Simulation summary

Formula  Space group  System  Functional  Remark  Result  experiment
cubic Co1 Fe1 Ga1 Hf1  No. 216  -  HSE06  -  mean atomic volume 13.2 Å³ per atom  -
tetragonal Al6 Nb2 Ni1 Rh3  No. 107  -  r2SCAN  -  mean atomic volume 14.1 Å³ per atom  -
orthorhombic Al4 As4 B1 Sb1  No. 44  -  r2SCAN  without LO-TO splitting  highest phonon wavenumber at q = 0 (without LO–TO splitting) 562 1/cm  -
rhombohedral Fr1 In1 Se2  No. 166  -  PET-MAD-S 1.6+D3(BJ) (machine-learned potential)  -  second-order elastic constant C44 20.64 GPa; Poisson's ratio (Hill) 0.285; aggregate compressional wave velocity VP 3.201 km s⁻¹; speed of sound (shear waves, polycrystal) 1.757 km s⁻¹; Debye characteristic temperature from elastic data 186.3 K  -
tetragonal Mg1 Mo1 Zn2  No. 123  -  r2SCAN  -  (ρλ)_ab 8.841 10⁻¹⁶ Ω m²; ρλ along the c-axis 13.76 10⁻¹⁶ Ω m²  -
monoclinic Al3 As2 Ga1 Ge1 Se1  No. 8  -  LDA  doubtful: it includes the strain energy of another functional's geometry  E_mix (ref. Ga4GeAs2Se and Al4GeAs2Se, both I-42m) 1.343 meV atom⁻¹  -
monoclinic F8 Mg1 Y2  No. 12  +3% uniaxial strain along [010], other dimensions held  PBEsol  without LO-TO splitting  highest phonon wavenumber at q = 0 (without LO–TO splitting) 600 1/cm  -
trigonal Cd4 Pb2 Se5 Te1  No. 156  at 0.5 GPa  r2SCAN  -  calculated minimum direct band gap 0.606 eV  -
InAl4P3As2  I-4m2  -  HSE06  -  calculated minimum direct band gap 1.896 eV  -
rhombohedral Gd1 K1 O2  No. 166  -  HSE12s  -  magnetization M 1.75 μ_B/atom  -
tetragonal H1 Na1 O4 Se1  No. 82  -  TASK  -  calculated E_gap 4.87 eV  -
cubic Cu4 In1 Sn1  No. 216  -  HISS  -  incompressibility 99 GPa  -
Sn6SiC  P3m1  -0.75% biaxial strain in the (0001) plane  PBEsol  -  lowest Γ-point phonon frequency excluding acoustic modes (imaginary reported as negative) 21.54 1/cm  -
Au  -  -3% biaxial strain in the (111) plane  HSE06  -  mean atomic volume 17.2 Å³ per atom  unstrained Au (Fm-3m): volume 16.96 Å³/atom (diffraction)
trigonal Cd4 Hg2 S1 Se5  No. 156  -  Stillinger-Weber (force field)  -  incompressibility 54 GPa  -
orthorhombic N1 O2 Ti1 Y1  No. 24  -  r2SCAN+D3(BJ)-ATM  -  mean atomic volume 11.4 Å³ per atom  -